Calculations on Bi2FeNb6 (P-62m, hexagonal) with r²SCAN yield an a of 7.524 angstrom, a cell length c of 3.473 angstrom, a density of 10.05 g/cc and a mean nearest-neighbor separation of 2.705 angstrom. With PBEsol, we obtain for Cu2Ni5Ru (P-6m2, hexagonal) a mean atomic volume of 11 Å³ per atom. Calculations on Ga2Hg2Sr (P4/nmm, tetragonal) with MACE-MPA-0 (machine-learned potential) yield a single-crystal elastic constant C44 of 4.67 GPa, a Poisson's ratio (Voigt–Reuss–Hill average) of 0.398, a polycrystalline longitudinal sound velocity of 2.425 km/s, a polycrystalline transverse sound velocity of 0.998 km/s and a Debye temperature from elastic constants of 115.2 K. Calculations on NiCo3Fe12 (Pm-3m, cubic) with PBEsol+DMFT yield a maximum PM-phase persistent d-shell moment of 2.160 μ_B and a maximum equal-time d-shell moment of 2.536 μ_B. With r²SCAN, we obtain for Ni2RhAl3 (P3m1) an electronic density of states near the Fermi level (within about 0.2 eV) of 0.535 states/eV per atom, a shear modulus (VRH average) of 73.27 GPa, a Young's modulus (Voigt–Reuss–Hill average) of 190.4 GPa, a single-crystal elastic constant C11 of 253.9 GPa, a single-crystal elastic constant C12 of 118.8 GPa and a single-crystal elastic constant C13 of 82.40 GPa. With AM05, we obtain for NaGaAsH (P63mc) (on the lattice of NaGaPH) a computed minimum direct energy gap of 1.746 eV. Calculations on ordered ZnSe0.125Te0.875 (R3m, rhombohedral) with MACE-MPA-0 (machine-learned potential) yield a single-crystal elastic constant C44 of 18.08 GPa, a Poisson's ratio (Voigt–Reuss–Hill average) of 0.306, a polycrystalline longitudinal sound velocity of 3.732 km/s, a polycrystalline transverse sound velocity of 1.973 km/s and a Debye temperature from elastic constants of 213.5 K. With r²SCAN, we obtain for C6H3I3 (P212121, orthorhombic) (at 4.5 GPa) a hole effective mass mh* harmonically averaged over directions of 1.079 m₀. Experiment gives ZnS (R3m) a volume of 19.85 Å³/atom (15-layer polytype, diffraction). With Stillinger-Weber (force field), we obtain for 15R-ZnS a mean atomic volume of 20 Å³ per atom. With r²SCAN, we obtain for In2K2S3Te (C2, monoclinic) (+2% biaxial strain in the (010) plane) a mean atomic volume of 33 Å³ per atom. Calculations on SnK2SeTe (P21/m, monoclinic) with HSE06 yield a mean atomic volume of 40 Å³ per atom. Calculations on C12H12Cl4N2Ni (P-1) with rVV10 yield a mean atomic volume of 11 Å³ per atom.